Computed values

* KInTe₂ [I4/mcm], using the TlInTe₂ cell parameters: DFT-LDA theoretical direct gap Eg,dir 1.008 eV
* GeSi₂O₆ [C222], using the TiSi₂O₆ cell parameters: DFT (PBEsol) average nearest-neighbour interatomic distance 1.655 angstrom, average distance from the Ge site to its 4 nearest neighbors 1.760 angstrom
* NbP [P6̄m2], ε_biax = -1.5% in the (101̄0) plane: optB88-vdW min. optical phonon freq. at Γ (imag. as negative) 333.6 cm-1
* rutile NiF₂ [P4₂/mnm], ε_biax = -0.8% in the (001) plane: DFT (PBE) (remark: doubtful) hole effective mass (harmonic mean over directions) 5.620 m₀
* K3TeF [Pm-3m]: DFT (PBE) hole effective mass (harmonic mean over directions) 0.682 m₀
* PdCo₃Ge₂Si₂ [Pm]: DFT (PBE) formation energy per atom -0.37 eV atom⁻¹
* ordered Cd₀.₅Hg₀.₅Se [R3m]: HSE06 hybrid DFT theoretical direct gap Eg,dir 0.578 eV
* Sn₃PbO₄ [Cm]: rev-vdW-DF2 formation energy per atom -1.31 eV atom⁻¹
* Na2PbPBr [Cmmm]: r2SCAN meta-GGA formation energy per atom -0.60 eV atom⁻¹
* AlNbO₄ [P4̄m2], under 20 GPa pressure: DFT-LDA (remark: doubtful) hole effective mass (harmonic mean over directions) 1.104 m₀
* TiCoCuAl [P4mm]: MACE-MPA-0 (machine-learned potential) (remark: doubtful: it relaxed to a cell whose proportions differ from the given one's by over 8%) min. optical phonon freq. at Γ (imag. as negative) 135.0 cm-1
* TaPt₂S₄Se₂ [P3̄m1]: optB88-vdW (remark: doubtful: it includes the strain energy of another functional's geometry) formation energy per atom -0.67 eV atom⁻¹
* Hf₂TaC₃ [C2/m], ordered, space group C2/m, 44% unlike pairs: MACE-MPA-0 (machine-learned potential) formation energy per atom -0.95 eV atom⁻¹
* ZrRuSi2 [Pmc21]: PW91 average DOS within approximately ±0.2 eV of the Fermi level 0.472 states/eV per atom
* CoCuSn₈ [C222]: SevenNet-l3i5 (machine-learned potential) bulk modulus B 53 GPa
* GeS, ultrathin sheet: DFT (PBE) (remark: doubtful: it relaxed to a cell whose proportions differ from the given one's by over 8%) electron affinity χ 3.46 eV
* MnVO₃ [R3c]: DFT (PBEsol) formation energy per atom -2.02 eV atom⁻¹
* Al3AsSb2 [P3m1]: DFT (PBEsol) C33 121.5 GPa, C44 24.53 GPa, VRH Poisson's ratio 0.277, empirical Vickers hardness estimate 4.611 GPa, longitudinal sound velocity vl (polycrystalline) 4.914 km/s, isotropic aggregate VS 2.731 km/s
* ordered WS₁.₅Te₀.₅ [Imm2]: DFT (PBE) (remark: doubtful: the gap is so narrow that the bands may be inverted) CBM effective mass 0.43 m₀
* ScGa₂AlO₆ [R3], ε_biax = +1.5% in the (0001) plane: DFT (PBE) cell parameter a 5.148 angstrom, unit-cell parameter c 13.57 angstrom, density ρ 4.917 g/cc, average nearest-neighbour interatomic distance 1.955 angstrom, minimum first-shell coordination distance d_min of Ga 1.974 angstrom, distance from Ga to its farthest first-shell neighbor 2.150 angstrom
* B₂PN [P4̄m2], ε_biax = -1.6% in the (001) plane: PET-OMat-S (machine-learned potential) cell volume per atom 8.6 Å³/atom
* MgTi2P2Cl2 [Cm]: DFT (PBEsol) cell volume per atom 18.6 Å³/atom
* TaW4N5 [P-6m2]: MS2 average DOS within approximately ±0.2 eV of the Fermi level 0.442 states/eV per atom
* 2H-WSe₂: PET-MAD-S 1.6+D3(BJ) (machine-learned potential) (remark: without LO-TO splitting) highest optical phonon frequency at Γ 313 cm-1 [experiment: highest zone-centre phonon = 310 cm⁻¹ (resonant Raman scattering)]